Calculated properties

| Crystal | Symmetry | Theory | V/N [Å³ per atom] | experimental value |
|---|---|---|---|---|
| CaF2 | #136 | PBE+D3(BJ) | 15.9 | CaF2 (Fm-3m): volume = 13.59 Å³/atom (diffraction) |
| GaP | P-6m2 | PET-MAD-S 1.6 (machine-learned potential) | 17.4 | GaP (F-43m): volume = 20.24 Å³/atom (diffraction) |
| SnGe | R-3m | PET-MAD-S 1.6 (machine-learned potential) | 29.5 | - |
| PtFeCo3Ni3 | #99 | DFT-PBE | 11.7 | - |